Benchmark for fluorite-type PtAl2 (Fm-3m)

### Melting point
| source | value | notes |
|---|---|---|
| DFT-r2SCAN | 1809 K | calculated |
| measured | 1406 °C, or 1679 K | CaF2 type |
| measured | 1414 °C, or 1687 K | CaF2 type, differential thermal analysis |

### Volume
| source | value | notes |
|---|---|---|
| RPBE | 17.88 Å³/atom | calculated |
| MS2 | 17.07 Å³/atom | calculated |
| DFT (LDA) | 16.76 Å³/atom | calculated |
| SevenNet-l3i5 (machine-learned potential) | 17.52 Å³/atom | calculated |
| BEEF-vdW | 17.63 Å³/atom | calculated |
| r2SCAN-L | 17.19 Å³/atom | calculated |
| rev-vdW-DF2 | 17.33 Å³/atom | calculated |
| DFT-PBE | 17.52 Å³/atom | calculated |
| DFT-HSE06 | 17.14 Å³/atom | calculated |
| r2SCAN+SOC | 17.1 Å³/atom | calculated |
| DFT-r2SCAN | 17.15 Å³/atom | calculated |
| r2SCANh | 17.06 Å³/atom | calculated |
| SevenNet-0 (machine-learned potential) | 17.54 Å³/atom | calculated |
| DFT-PBEsol | 17.08 Å³/atom | calculated |
| measured | 17.20 Å³/atom | diffraction |

### Density
| source | value | notes |
|---|---|---|
| DFT-PBE | 7.874 g/cm³ | calculated |
| DFT-r2SCAN | 8.04 g/cm³ | calculated |
| r2SCAN+rVV10 | 8.09 g/cm³ | calculated |
| r2SCANh | 8.08 g/cm³ | calculated |
| DFT-PBEsol | 8.069 g/cm³ | calculated |
| measured | 7.963 g/cm³ | X-ray |

### Lattice constant a
| source | value | notes |
|---|---|---|
| DFT-PBE | 5.945 Å | calculated |
| DFT-PBEsol | 5.896 Å | calculated |
| DFT-r2SCAN | 5.901 Å | calculated |
| measured | 5.92 Å | cF12 |
| measured | 5.923 Å | polycrystal, XRD |

### Band gap
| source | value | notes |
|---|---|---|
| DFT-PBE | 0.00 eV | calculated |
| optB88-vdW | 0.00 eV | calculated |
| GW (G₀W₀@PBEsol) | 0.00 eV | calculated |
| WC+SOC | 0.00 eV | calculated |
| rSCAN | 0.00 eV | calculated |
| HISS | 0.00 eV | calculated |
| r2SCAN-L | 0.00 eV | calculated |
| rVV10+SOC | 0.00 eV | calculated |
| optB86b-vdW | 0.00 eV | calculated |
| MS1 | 0.00 eV | calculated |
| MS-B86bl | 0.00 eV | calculated |
| DFT-r2SCAN | 0.00 eV | calculated |
| DFT-HSE06 | 0.00 eV | calculated |
| WC | 0.00 eV | calculated |
| measured | 0 eV | a metal, no gap |

### Formation energy
| source | value | notes |
|---|---|---|
| revPBE | -0.857 eV/atom | calculated |
| SevenNet-l3i5 (machine-learned potential) | -0.921 eV/atom | calculated |
| DFT (LDA) | -0.907 eV/atom | calculated |
| DFT-PBE | -0.88 eV/atom | calculated |
| RPA@r2SCAN | -0.902 eV/atom | calculated |
| rev-vdW-DF2 | -0.895 eV/atom | calculated |
| TM | -0.72 eV/atom | calculated |
| DFT-HSE06 | -1.014 eV/atom | calculated |
| MS2 | -0.859 eV/atom | calculated |
| DFT-r2SCAN | -0.971 eV/atom | calculated |
| r2SCAN+rVV10 | -0.938 eV/atom | calculated |
| DFT-PBEsol | -0.869 eV/atom | calculated |
| PET-OMat-S (machine-learned potential) | -0.896 eV/atom | calculated |
| PET-MAD-S 1.6 (machine-learned potential) | -0.963 eV/atom | calculated |
| measured | -252 kJ/mol, or -0.8706 eV/atom | formation enthalpy, quoted from the de Boer and Pretorius compilations |